First-principles data

With r2SCAN, we obtain for ordered Sc<sub>0.5</sub>In<sub>0.5</sub>N (C2/m) (biaxially strained by +1% in the (001) plane) a calculated direct band gap of 1.799 eV.
Calculations on Li2PbTiSe4 (Pmm2) with PBEsol yield an average DOS within approximately ±0.2 eV of the Fermi level of 0.240 states/eV per atom.
As measured, unstrained Ta2O5 (rhombic) has a density of 8.2 g/cm³. Calculations on tantalum pentoxide (Ta<sub>2</sub>O<sub>5</sub>) (Pmm2) (biaxially strained by -2% in the (001) plane) with PBE yield a length of lattice vector a of 3.789 Å, a unit cell dimension b of 7.268 Å, a cell length c of 6.319 Å, a crystal density of 8.434 g/cm3, a nearest-neighbor distance averaged over all atoms of 1.929 Å and a shortest Ta–neighbor distance in the first coordination shell of 1.910 Å.
With vdW-DF2, we obtain for ordered Mg<sub>0.25</sub>Zn<sub>0.75</sub>Se (Cm) a m<sub>e</sub>* of 0.09 m_e.
With PBE, we obtain for Mn<sub>2</sub>HgSn (Pmmm) (biaxially strained by +3% in the (100) plane) an average DOS within approximately ±0.4 eV of the Fermi level of 0.683 states/eV per atom, a maximum atom-resolved spin moment of 3.588 Bohr magnetons, an E<sub>strained</sub> − E<sub>unstrained</sub> of 9.189 meV atom⁻¹ and an average in-plane stress (tensile positive) of 2.630 GPa.
Calculations on HfZr2TiO8 (Cmm2) (+1.6% biaxial strain in the (001) plane) with PBEsol yield an E<sub>strained</sub> − E<sub>unstrained</sub> of 6.497 meV atom⁻¹ and an average in-plane stress (tensile positive) of 5.375 GPa.
With PW91, we obtain for a sheet of copper aluminum ditelluride (CuAlTe<sub>2</sub>) (uniaxial strain ε<sub>yy</sub> = +1.5%, y in-plane and ⊥ shortest lattice vector) a m<sub>e</sub>* of 0.20 m_e.
Experiment gives YNiC2 (Amm2) a = 3.572, b = 4.507, c = 6.032 Å (single crystal, 320 K, single-crystal X-ray diffraction, on the paper's own axes). Calculations on YNiC<sub>2</sub> (Amm2) with PBE yield a crystal density of 5.819 g/cm3, a nearest-neighbor distance averaged over all atoms of 1.830 Å, a length of lattice vector a of 3.607 Å, a unit cell dimension b of 4.520 Å, a cell length c of 6.009 Å and a mean bond length between the Ni site and its 4 nearest neighbours of 1.967 Å.
With MACE-MPA-0 (machine-learned potential), we obtain for ordered Zr<sub>0.25</sub>Ti<sub>0.75</sub>Si (Pm) (+3.6% shear deformation between [100] and [010]) an E<sub>strained</sub> − E<sub>unstrained</sub> of 5.129 meV atom⁻¹ and a shear stress of 2.922 GPa.
With PBE+U, we obtain for Fe<sub>2</sub>Bi<sub>3</sub>O<sub>7</sub> (Cc) a maximum atom-resolved spin moment of 4.290 Bohr magnetons.
Calculations on CrWB2 (Amm2) with PBE (remark: doubtful: it includes the strain energy of another functional's geometry) yield a ΔE<sub>f</sub> of -0.44 eV/atom.
When La2O3 (C-form, Ia-3) is measured, the optical gap is 5.6 eV (film, onset of strong absorption, UV absorption edge). With HSE06@PBE, we obtain for hexagonal La2O3 (P-3m1) (-0.75% uniaxial strain along [1-100]) a calculated direct band gap of 5.785 eV.
Calculations on ordered AlP<sub>0.5</sub>As<sub>0.5</sub> (P3m1) (biaxially strained by +1% in the (0001) plane) with CHGNet 0.3.0 (machine-learned potential) yield a mean atomic volume of 22.2 Å³ per atom.
Calculations on Sr2Hg4CdIn (R-3m) (-0.8% uniaxial strain along [1-100]) with PET-MAD-S 1.6 (machine-learned potential) yield an E<sub>strained</sub> − E<sub>unstrained</sub> of 0.095 meV atom⁻¹ and a tension-positive uniaxial stress of -0.178 GPa.
Calculations on ordered W<sub>0.5</sub>Mo<sub>0.5</sub>SeTe (P-6m2) (biaxially strained by +1.2% in the (0001) plane) with rev-vdW-DF2 yield a directional harmonic mean hole mass ⟨1/m<sub>h</sub>*⟩⁻¹ of 0.615 m_e, an E<sub>strained</sub> − E<sub>unstrained</sub> of 3.557 meV atom⁻¹ and an average in-plane stress (tensile positive) of 2.109 GPa.
With r2SCAN, we obtain for Ru<sub>4</sub>RhCoAl<sub>6</sub> (P4mm) (biaxially strained by +2.25% in the (001) plane) (remark: doubtful) an average DOS within approximately ±0.4 eV of the Fermi level of 0.524 states/eV per atom.
With HSE06, we obtain for ZrTi3O8 (P1) (+1% biaxial strain in the (001) plane) a calculated E<sub>gap</sub> of 3.85 eV.
With LDA, we obtain for CdSnGe<sub>2</sub>O<sub>7</sub> (C2) (remark: doubtful: it includes the strain energy of another functional's geometry) a ΔE<sub>f</sub> of -1.83 eV/atom.
With PBE, we obtain for Lu<sub>2</sub>C<sub>2</sub>O<sub>7</sub> (C2/m) a ΔE<sub>f</sub> of -2.08 eV/atom.
Calculations on KY2CuS4 (Cmcm) with HSE06 yield a calculated E<sub>gap</sub> of 1.87 eV.
With r²SCAN+D3(BJ), we obtain for α-ScHO2 (Pnma) a calculated E<sub>gap</sub> of 5.23 eV.
With PBE+D3(BJ), we obtain for ordered NaGaS<sub>1.5</sub>Se<sub>0.5</sub> (Pm) an average DOS within approximately ±0.2 eV of the Fermi level of 0.119 states/eV per atom.
Calculations on ordered AlSe<sub>0.75</sub>S<sub>0.25</sub> (P3m1) with r²SCAN+rVV10 yield a calculated direct band gap of 2.685 eV.
With PBE, we obtain for Lu<sub>2</sub>MoN<sub>2</sub>O<sub>2</sub> (P-6m2) (external pressure of 2.5 GPa) a net spin moment of 0.11 μ_B/atom.